{"compound": "NiLaO4", "space_group": "#2", "system": "+1% [001] uniaxial strain", "method": "DFT-PBEsol", "maximum first-shell La–neighbour separation r_max [Å]": 2.564, "mean transverse strain ε_trans [%]": -0.364}
{"compound": "NaK2OBr", "space_group": "#123", "method": "DFT (LDA)", "calculated smallest direct gap [eV]": 1.210}
{"compound": "hexagonal Gd2O3", "system": "-3.6% equibiaxial strain in (10-10), other strain components zero", "method": "DFT-r2SCAN", "net magnetization [μB/atom]": 2.80}
{"compound": "ZnPb3S3Te", "space_group": "#160", "method": "PET-MAD-S 1.6 (machine-learned potential)", "elastic stiffness constant C44 [GPa]": 12.38, "Poisson's ratio (Hill)": 0.329, "longitudinal wave velocity of the polycrystalline aggregate [km/s]": 2.610, "transverse acoustic velocity vT in polycrystalline form [km/s]": 1.317, "θD from the mean sound velocity [K]": 142.9}
{"compound": "Al2PtTi", "space_group": "#123", "system": "lattice parameters set to TiNiAl2 values", "method": "DFT-r2SCAN", "mean nearest-neighbour (NN) spacing [Å]": 2.610, "average nearest-neighbor distance at the 8-coordinate Pt site [Å]": 2.579}
{"compound": "InZrHf2C", "space_group": "#123", "system": "lattice parameters set to Hf2TiInC values", "method": "DFT-PBEsol", "density of states N(E) averaged over approximately EF ± 0.2 eV [states/eV per atom]": 0.505, "directionally averaged bare plasma frequency [eV]": 3.503, "ħω_p,ab [eV]": 3.814, "bare c-axis plasma frequency ωp,c [eV]": 2.777, "directionally averaged resistivity–mean free path product [10⁻¹⁶ Ω m²]": 16.40, "bulk resistivity × MFP, basal plane [10⁻¹⁶ Ω m²]": 13.86}
{"compound": "Hg2Cd3S4Te", "space_group": "#44", "method": "DFT (LDA)", "modulus of rigidity (Hill average) [GPa]": 15.46, "Hill-averaged Young's modulus [GPa]": 42.70, "Poisson's ratio (Hill)": 0.381, "longitudinal wave velocity of the polycrystalline aggregate [km/s]": 3.576, "transverse acoustic velocity vT in polycrystalline form [km/s]": 1.567, "θD from the mean sound velocity [K]": 177.3}
{"compound": "Zr3HfSeTe7", "space_group": "#6", "method": "HSE06+D3(BJ)", "formation energy per atom [eV atom⁻¹]": -1.10}
{"compound": "AuNb8", "space_group": "#139", "method": "GFN1-xTB (tight binding)", "remark": "without LO-TO splitting", "ω_max(Γ) [cm-1]": 199}
{"compound": "BiSb3Se6", "space_group": "#6", "method": "HSE06+D3(BJ)", "calculated VBM–CBM gap [eV]": 0.29}
{"compound": "Al3P2N", "space_group": "I-4m2", "method": "PET-OMat-S (machine-learned potential)", "cell volume per atom [Å³/atom]": 16.8}
{"compound": "Cd3Cu", "space_group": "Pmm2", "method": "DFT-HSE06", "cell volume per atom [Å³/atom]": 19.0}
{"compound": "RhAuS2", "space_group": "#166", "method": "DFT-r2SCAN", "elastic stiffness constant C13 [GPa]": 92.08, "elastic stiffness constant C33 [GPa]": 328.1, "elastic stiffness constant C44 [GPa]": 19.95, "Poisson's ratio (Hill)": 0.357, "longitudinal wave velocity of the polycrystalline aggregate [km/s]": 4.552, "transverse acoustic velocity vT in polycrystalline form [km/s]": 2.144}
{"compound": "MoSc2N4", "space_group": "#70", "method": "DFT-r2SCAN", "formation energy per atom [eV atom⁻¹]": -1.28}
{"compound": "Al2Sr", "space_group": "#129", "method": "DFT-r2SCAN", "remark": "doubtful: two programs disagree under PBEsol", "bare c-axis plasma frequency ωp,c [eV]": 0.776, "c-axis resistivity–mean free path product [10⁻¹⁶ Ω m²]": 155.4}
{"compound": "LaBN2", "space_group": "R-3m", "method": "DFT (LDA)", "remark": "doubtful: it includes the strain energy of another functional's geometry", "formation energy per atom [eV atom⁻¹]": -1.43}
{"compound": "ordered Ta0.8Nb0.2", "space_group": "#166", "method": "r2SCAN+rVV10", "cell volume per atom [Å³/atom]": 17.9}
{"compound": "CuMo3", "space_group": "#71", "method": "EAM (force field)", "remark": "doubtful: it relaxed to a cell whose proportions differ from the given one's by over 8%", "lowest zone-centre optic mode frequency (negative when imaginary) [cm-1]": 143.8}
{"compound": "Al2GaN3", "space_group": "#9", "method": "MS1", "cell volume per atom [Å³/atom]": 10.8}
{"compound": "Ag3RbTe2", "space_group": "#164", "system": "+0.8% equibiaxial strain in (0001)", "measured": "unstrained Ag3RbTe2 (C2/m): volume 28.47 Å³/atom (diffraction)", "method": "MACE-MPA-0 (machine-learned potential)", "remark": "doubtful: it relaxed to a cell whose proportions differ from the given one's by over 8%", "cell volume per atom [Å³/atom]": 38.5}
{"compound": "InB3N2As2", "space_group": "#38", "method": "MACE-MPA-0 (machine-learned potential)", "cell volume per atom [Å³/atom]": 14.3}
{"compound": "MoGeO2", "space_group": "#12", "system": "-1% equibiaxial strain in (010)", "method": "DFT-PBEsol", "remark": "doubtful", "density of states N(E) averaged over approximately EF ± 0.2 eV [states/eV per atom]": 0.336, "strain energy [meV atom⁻¹]": 1.953}
{"compound": "Zn3Cu2Sc3", "space_group": "#189", "method": "DFT-PBEsol", "density of states N(E) averaged over approximately EF ± 0.2 eV [states/eV per atom]": 0.847}
{"compound": "ordered GaTe0.5S0.5", "space_group": "#186", "method": "rVV10", "remark": "without LO-TO splitting", "ω_max(Γ) [cm-1]": 286}